Simulation summary

## cubic BaZrO<sub>3</sub> [Pm-3m, no. 221]
LDA results
remark: without LO-TO splitting
maximum zone-center phonon frequency (no LO-TO splitting): 524 cm-1
observed: highest zone-centre phonon = 516 cm⁻¹ (cubic perovskite, single crystal, infrared reflectivity with Kramers-Kronig analysis)

## orthorhombic BaO<sub>2</sub> [Pnma, no. 62]
PBEsol results
V/N: 16.3 A^3/atom
observed: BaO2 (I4/mmm): volume = 16.33 Å³/atom (diffraction)

## cubic CdMgAuSn [F-43m, no. 216]
PW91 results
V/N: 21.8 A^3/atom

## monoclinic Li<sub>3</sub>In<sub>2</sub>Bi<sub>2</sub> [C2/m, no. 12]
PBEsol results
unit-cell edge length a: 13.60 angstrom
b lattice parameter: 4.508 angstrom
c-axis lattice parameter: 5.647 angstrom
crystal density: 6.860 g/cm³
mean nearest-neighbour (NN) spacing: 2.806 angstrom
conventional-cell β: 110.8 degrees

## tetragonal ScGa<sub>2</sub>AlN<sub>4</sub> [P-42m, no. 111]
PBE results
CBM effective mass: 0.26 m₀

## monoclinic PdZnP<sub>4</sub> [Pc, no. 7]
PET-MAD-S 1.6 (machine-learned potential) results
formation enthalpy: -0.26 eV/atom

## tetragonal ordered Sc<sub>0.8</sub>In<sub>0.2</sub>N [I4/m, no. 87], -1% biaxial strain in the (001) plane
HSE06 results
theoretical energy gap: 1.97 eV

## monoclinic ordered PdSi<sub>0.5</sub>Ge<sub>0.5</sub> [P2<sub>1</sub>, no. 4], -2% uniaxial strain along [010]
PBE results
distance from Pd to its farthest first-shell neighbor: 3.226 angstrom
mean lateral strain ε<sub>lat</sub>: 1.268 %

## ThNi5 [P6/mmm], +1.5% biaxial strain in the (0001) plane, other dimensions held
PBEsol results
theoretical energy gap: 0.00 eV
observed: unstrained ThNi5 (Haucke compound, P6/mmm): band gap = 0 eV (a metal, no gap)

## trigonal CdHg<sub>2</sub>S<sub>3</sub> [P3m1, no. 156]
PBE results
remark: doubtful
second-order elastic constant C<sub>13</sub>: 35.04 GPa
second-order elastic constant C<sub>33</sub>: 83.39 GPa

## tetragonal BaC<sub>2</sub> [I4/mmm, no. 139], on the lattice of SrC2
HSE06@PBE results
theoretical energy gap: 1.99 eV

## orthorhombic Hf<sub>2</sub>SnGeO<sub>8</sub> [Immm, no. 71]
revTPSS results
V/N: 11.8 A^3/atom

## orthorhombic PbZrO<sub>3</sub> [Amm2, no. 38], -1.6% biaxial strain in the (010) plane
r2SCAN results
V/N: 14.4 A^3/atom
observed: unstrained PbZrO3 (Amm2): volume = 14.36 Å³/atom (diffraction)

## In2GaAl2P5 [R3m], +2.4% uniaxial strain along [1-100]
SevenNet-l3i5 (machine-learned potential) results
V/N: 23.2 A^3/atom

## rock salt HfC
PBEsol results
Voigt-Reuss-Hill Poisson ratio ν<sub>VRH</sub>: 0.199
speed of sound (longitudinal, polycrystalline): 6.285 km/s
shear sound speed (polycrystalline): 3.853 km/s
θ<sub>D</sub>^el: 549.9 K
observed: Poisson's ratio = 0.18 (298 K), Debye temperature = 553 K (from elastic constants, per gram-atom basis, average or preferred value)

## trigonal Ga<sub>2</sub>AlP<sub>2</sub>Sb [P3m1, no. 156]
LDA results
V/N: 22.4 A^3/atom

## tetragonal Ru$_2$CrTiN$_2$ [P4mm]
PET-OMat-S (machine-learned potential) results
V/N: 11.2 A^3/atom

## tetragonal HfZrNbGeO<sub>8</sub> [I-4, no. 82]
PBEsol results
formation enthalpy: -2.88 eV/atom

## cubic VFeSb
PET-OMat-S (machine-learned potential) results
K<sub>0</sub>: 150 GPa

## monoclinic HfO<sub>2</sub>, -3% biaxial strain in the (010) plane
PBE results
unit-cell edge length a: 5.006 angstrom
b lattice parameter: 5.330 angstrom
c-axis lattice parameter: 5.192 angstrom
crystal density: 10.24 g/cm³
mean nearest-neighbour (NN) spacing: 2.072 angstrom
smallest first-neighbour distance of oxygen: 2.039 angstrom
observed: HfO2 (P21/c): a = 5.117, b = 5.175, c = 5.291 Å (on the paper's own axes); unstrained HfO2 (monoclinic, baddeleyite type, P21/c): density = 10.108 g/cm³ (298 K, X-ray density)

## ZrCoP [F-43m]
LDA results
K<sub>0</sub>: 195 GPa

## trigonal Al$_4$GaInAs$_6$ [P3m1]
PBE results
hole conductivity effective mass (directional harmonic mean): 0.231 m₀

## rhombohedral GaAlO<sub>3</sub> [R3m, no. 160], +1.6% biaxial strain in the (11-20) plane
PBE results
V/N: 10.1 A^3/atom

## monoclinic Si<sub>2</sub>CGe [Cm, no. 8], +2% uniaxial strain along [100]
PBE results
theoretical energy gap: 0.00 eV

## monoclinic ZnCr<sub>2</sub>O<sub>2</sub>Se<sub>2</sub> [Cm, no. 8], spins ferromagnetic
PBEsol results
remark: doubtful: the gap is so narrow that the bands may be inverted
hole conductivity effective mass (directional harmonic mean): 1.555 m₀

## Hf3Ta2NbC6 [C2/m], +2% biaxial strain in the (001) plane, other dimensions held
PET-MAD-S 1.6 (machine-learned potential) results
strain energy: 15.94 meV per atom
average in-plane stress (σ<sub>xx</sub> + σ<sub>yy</sub>)/2 (tensile > 0): 10.56 GPa

## monoclinic In<sub>2</sub>GaAlO<sub>6</sub> [Cm, no. 8]
LDA results
remark: doubtful: it includes the strain energy of another functional's geometry
formation enthalpy: -2.21 eV/atom

## cubic Rb<sub>2</sub>CuSbCl<sub>6</sub> [Fm-3m, no. 225]
LDA results
theoretical energy gap: 0.57 eV

## orthorhombic NaAgS [Pnma, no. 62]
PBE results
G<sub>VRH</sub>: 9.45 GPa
polycrystalline Young's modulus (Hill): 24.72 GPa
Voigt-Reuss-Hill Poisson ratio ν<sub>VRH</sub>: 0.308
speed of sound (longitudinal, polycrystalline): 3.031 km/s
shear sound speed (polycrystalline): 1.596 km/s
θ<sub>D</sub>^el: 183.4 K

## TiN, -3.6% uniaxial strain along [111]
SevenNet-0 (machine-learned potential) results
V/N: 9.5 A^3/atom
observed: unstrained TiN (Fm-3m): volume = 9.49 Å³/atom (diffraction)

## SrCdNi4O8 [Imm2]
PBE+U results
unit-cell edge length a: 8.033 angstrom
b lattice parameter: 9.050 angstrom
c-axis lattice parameter: 5.113 angstrom

## HfSnSSe3 [P3m1], +3% biaxial strain in the (0001) plane, other dimensions held
HSE06@PBE results
theoretical energy gap: 1.25 eV